Simulation summary

At the MACE-MPA-0 (machine-learned potential) level, In2ZnGeN4 in Pm (in the In2ZnSnN4 lattice) shows a lowest optical phonon at the zone centre (negative if imaginary) of 90.49 cm⁻¹.
According to HSE, Ag2Zn2AlGaTe6 in P1 (pressurized to 3 GPa) has a lattice constant a of 7.480 Å, a lattice constant b of 7.488 Å, a lattice constant c of 7.537 Å, a density of 5.851 g/cm³, a mean distance to the nearest neighbour of 2.604 Å and a shortest distance from Al to its first shell of neighbours of 2.541 Å.
At the r²SCAN level, Sr2TaNbO7 in Cm (under biaxial strain of -3% in the (001) plane) shows a lattice constant a of 6.690 Å, a lattice constant b of 10.00 Å, a lattice constant c of 5.863 Å, a density of 4.843 g/cm³, a mean distance to the nearest neighbour of 1.960 Å and a shortest distance from Sr to its first shell of neighbours of 2.397 Å.
According to HSE, Tl2PdClBr3 in Amm2 has a volume of 35 Å³ per atom.
According to GGA-PBEsol, Ca4SeS2Te in Pmmm (remark: doubtful) has a mean electron effective mass of 0.35 electron masses.
According to mTASK, delafossite ScCuO2 in R-3m has a calculated smallest direct gap of 3.188 eV. In experiments on it, the optical gap is 3.88 eV (3-layer polytype, powder, UV-vis absorption spectra).
According to LDA, AgAuS in P2_1/m (under biaxial strain of +2% in the (100) plane) (remark: doubtful: the gap is so narrow that the bands may be crossed or inverted) has a calculated smallest direct gap of 0.094 eV.
According to GGA-PBEsol, rhombohedral LaAlO3 in R-3c (sheared by +1.5% between the [1-100] and [11-20] axes) has an energy relative to the unstrained cell of 0.555 meV/atom and a shear stress of 1.396 GPa.
At the LDA level, KCO3 in R-3c shows a formation energy of -1.6 eV per atom.
At the HSE level, K2NaBi in P6_3/mmc (under biaxial strain of -1% in the (0001) plane) shows a strain normal to the (0001) plane of 0.477 %.
According to HSE, BaS2 in Immm (under biaxial strain of +3.6% in the (010) plane) has a calculated band gap of 2.1 eV. Experiment gives BaS2 (C2/c) a band gap of 2.72 eV (nanostructure, diffuse reflectance).
According to LDA, Rb2SrCd2O4 in C2/m (remark: doubtful) has a hole mass (harmonic mean over directions) of 1.338 m_e.